Simulation summary

compound; symmetry; case; method; remark; result; lab value
HfBiCl; -; 2D form, +2% biaxial strain in its plane; PBE; doubtful; energy relative to the unstrained cell 7.218 meV/atom; -
trigonal Se; P3221; -; r2SCAN+rVV10; -; lowest optical phonon at the zone centre (negative if imaginary) 109.4 cm⁻¹; -
Ti3Ta3Al2C4; P-3m1; +1.2% biaxial strain in the (0001) plane; PBE; -; "lattice constant a 3.134 Å; lattice constant c 18.80 Å; density 8.190 g/cm³; mean distance to the nearest neighbour 2.280 Å; shortest distance from Ta to its first shell of neighbours 2.186 Å; longest distance from Ta to its first shell of neighbours 2.239 Å"; -
BiSbTe3; Immm; -; r2SCAN; -; volume 33 Å³ per atom; -
Ba2ScTaO6; P4/mmm; P4/mmm order with 67% unlike pairs; PBE; doubtful: it includes the strain energy of another functional's geometry; energy relative to the Pmm2 order -37.41 meV/atom; -
Lu2InGaO6; R3; -; SevenNet-l3i5 (machine-learned potential); -; volume 13 Å³ per atom; -
Co2Ni2Al3; R-3m; -; PET-OMat-S (machine-learned potential); -; formation energy -0.1 eV per atom; -
InAlO3; R32; -; PBE+D3; -; theoretical band gap 2.6 eV; -
B1 yttrium monoselenide; -; at 2 GPa; PBEsol; -; "density of states within about 0.2 eV of the Fermi level 0.480 states/eV per atom; mean Fermi velocity 8.704 10⁵ m/s; melting point 2534 K"; YSe (Fm-3m) at ambient pressure: melting point 2380 K (polycrystal, visual polythermal analysis)
Cd2ZnS2Se; Imm2; -1.2% uniaxial strain along [010]; PBEsol; -; lowest optical phonon at the zone centre (negative if imaginary) 52.69 cm⁻¹; -
MoSSe; P-6m2; -; PBE+D3(BJ); -; volume 18 Å³ per atom; -
WNbS3Se; P3m1; -; r2SCAN+D3(BJ)-ATM; -; density of states within about 0.2 eV of the Fermi level 0.447 states/eV per atom; -